Crystal, Symmetry, Case, experiment, Theory, Cell volume per atom [Å³ per atom]
monoclinic Sm3Pt7Sb4, #12, -, volume = 20.12 Å³/atom (diffraction), DFT (r2SCAN), 20.6
monoclinic KPdCrF6, #9, -, -, r²SCAN+U, 14.1
orthorhombic WRe2Ni2, #63, -, -, r²SCAN+rVV10, 13.1
tetragonal K2WBr6, #87, -, -, r²SCAN+U, 32.2
cubic K2HfCl6, #225, -, -, HSEsol, 27.5
cubic TiSiO4, #216, -, -, DFT (r2SCAN), 20.5
double perovskite Sr2ZnWO6, #14, -, volume = 12.52 Å³/atom (diffraction), DFT (r2SCAN), 12.5
hexagonal LiCdGe, #187, -, -, DFT (r2SCAN), 19.3
monoclinic Sr2SiO4, #12, -, -, DFT (PBE), 14.5
orthorhombic ThTa2N4, #63, -, -, DFT (r2SCAN), 12.3
rhombohedral Ba4Fe3HfO12, #160, -, -, DFT (r2SCAN), 13.4
Fe5Co4Ga, P63/mmc, -, -, DFT (r2SCAN), 11.7
triclinic BaSn2S5, #1, -, "BaSn2S5 (Pccn): volume = 25.21 Å³/atom (293 K, diffraction)", r²SCAN+rVV10, 27.6
beta-Li2TiO3, C2/c, -, volume = 8.86 Å³/atom (diffraction), DFT (r2SCAN), 8.8
orthorhombic YPtSi3, #65, -, -, DFT (r2SCAN), 18.0
hexagonal Sc2Fe3Be, #194, -, -, DFT (r2SCAN), 14.1
tetragonal Mo2TcB2, #127, -, -, DFT (r2SCAN), 11.1
tetragonal WOF4, #85, no spin, WOF4 (C2/m): volume = 14.86 Å³/atom (diffraction), r²SCAN+U+rVV10, 13.2
Er2AlGe2, Immm, -, -, DFT (r2SCAN), 20.6
tetragonal Sc(SO4)Cl, #129, -, -, r²SCAN+rVV10, 15.1
cubic RbTlCa2F6, #225, -, -, DFT (r2SCAN), 17.6
tetragonal Ga2TeS2, #109, -, -, DFT (r2SCAN), 26.1
monoclinic CaP2O4F4, #15, -, -, r²SCAN+rVV10, 10.9
orthorhombic RbNa2BO3, #59, -, volume = 13.81 Å³/atom (diffraction), DFT (PBE), 14.3
cubic LuHgF3, #221, -, -, r²SCAN+rVV10, 16.5
MgRh2Cd, Fm-3m, -, -, DFT (r2SCAN), 15.6
monoclinic SbAsO4, #15, -, SbAsO4 (P21/m): volume = 14.65 Å³/atom (diffraction), r²SCAN+D4, 10.9
MnCr3N4, P-6m2, no spin, -, DFT (PBE), 8.0
NpF4, C2, -, -, DFT (r2SCAN), 15.6
tetragonal RuGaAl, #129, -, -, DFT (r2SCAN), 13.8
orthorhombic BaSiO2S, #33, -, -, r²SCAN+rVV10, 20.0
cubic BaPtSi, #198, -, -, DFT (PBE), 25.1